Simulation summary

orthorhombic InSn2Br5 (#69), Pb substituting for In (PbIn), substituted fraction x = 1/4 by DFT (PBEsol) → substitution energy 0.9 eV
monoclinic K2LaYO4 (#10), Sr substituting for K (SrK) (site 2 of 2), substituted fraction x = 1/8 by r²SCAN+SOC → calculated largest Eg near the Fermi energy 3.804 eV, calculated energy gap between occupied and unoccupied states 0.000 eV
Sc3IrRh2Sn3 (P-62m), (10-10) surface, 12.8 Å film by DFT (r2SCAN) → WF 4.1 eV
trigonal Sr3Ca5LuAs6 (#157), pair in the middle configuration by r²SCAN+D3(BJ)-ATM → calculated largest Eg near the Fermi energy 1.890 eV, calculated energy gap between occupied and unoccupied states 0.000 eV
orthorhombic BaAuSn (#44) by DFT (PBEsol) → E_form -0.8 eV atom⁻¹
hexagonal close-packed Ba by DFT (r2SCAN) → average volume per atom 66 Å³/atom; vs observed: Ba (Im-3m): volume = 62.50 Å³/atom (5 K, diffraction)
tetragonal MnFeCoNi (#119) by DFT (PBEsol) → elastic stiffness constant C13 191.3 GPa, elastic stiffness constant C33 400.3 GPa, elastic stiffness constant C44 186.9 GPa, largest atomic spin magnetic moment 1.912 μB, Poisson's ratio (Voigt–Reuss–Hill average) 0.264; vs observed: MnFeCoNi (Fm-3m): Poisson's ratio = 0.22 (polycrystal)
orthorhombic Nb11W (#71), (001) surface, thickness t = 14.7 Å by DFT (r2SCAN) → nearest-neighbor distance averaged over all atoms 2.765 Å, distance between the top and bottom atomic planes of the slab 12.87 Å, closest atom–atom distance 2.679 Å
NbIr (P4/mmm), Ga substituting for Nb, 1 in 16 by DFT (r2SCAN) → DOS near EF (about ±0.4 eV) 0.765 states/eV per atom
Co2PdNiTe6 (R3), neutral Pd-on-Co antisite (next to 1 Pd and 6 Te), 30-atom cell, from the pure elements by hybrid DFT (HSE06) (remark: doubtful: it includes the strain energy of another functional's geometry) → ΔEf -0.8 eV
VPt5Ni6 (Immm) by MGGAC → calculated Eg 0.0 eV
orthorhombic AlBN2 (#44) by HSE06+D3(BJ) → calculated largest Eg near the Fermi energy 3.631 eV, calculated energy gap between occupied and unoccupied states 3.631 eV
tetragonal YFe4As2 (#136), (100) surface, thickness t = 10.7 Å by DFT (r2SCAN) (remark: doubtful) → WF 4.5 eV
MgTiIrGa (F-43m) by DFT (r2SCAN) → calculated largest Eg near the Fermi energy 1.249 eV, calculated energy gap between occupied and unoccupied states 1.249 eV
Mg2SSe (Pmmn), (010) surface, 21.3 Å film by hybrid DFT (HSE06) → calculated Eg 2.8 eV
TaNbP2 (Pc), (010) surface, 4.7 Å film by DFT (PBEsol) → surface formation energy 2.3 J/m2
BaBi2O6 (Fddd), (010) surface, 4.0 Å film by optPBE-vdW (remark: doubtful: it includes the strain energy of another functional's geometry) → surface formation energy 0.8 J/m2
hexagonal La2O3 (#164) by DFT (r2SCAN) → Voigt–Reuss–Hill shear modulus 42.72 GPa, polycrystalline Young's modulus (Hill) 114.8 GPa, elastic stiffness constant C11 212.4 GPa, elastic stiffness constant C12 127.0 GPa, elastic stiffness constant C13 85.19 GPa, elastic stiffness constant C33 133.8 GPa
hexagonal YNi2Ga (#194), (11-20) surface, thickness t = 10.2 Å by GAM → DOS near EF (about ±0.2 eV) 0.699 states/eV per atom
tetragonal U3Si (#140), (101) surface, thickness t = 4.8 Å by MS-B86bl → WF 3.5 eV
hexagonal Sc2Mn3Fe (#194), Ta substituting for Sc (TaSc), substituted fraction x = 1/12 by DFT (PBEsol) → a-axis length 4.747 Å, cell length c 8.112 Å, average bond length at the dopant site (16 nearest neighbors) 2.836 Å, relative change in volume per atom -0.559 %
tetragonal Sn3PbSi2 (#119) by DFT (r2SCAN) → average volume per atom 31 Å³/atom
LiCNS (Pnma), (010) surface, 7.3 Å film by DFT (PBEsol) → surface formation energy 0.1 J/m2
monoclinic Sr2ZnNAs (#11), (100) surface, thickness t = 6.5 Å by hybrid DFT (HSE06) → surface formation energy 0.6 J/m2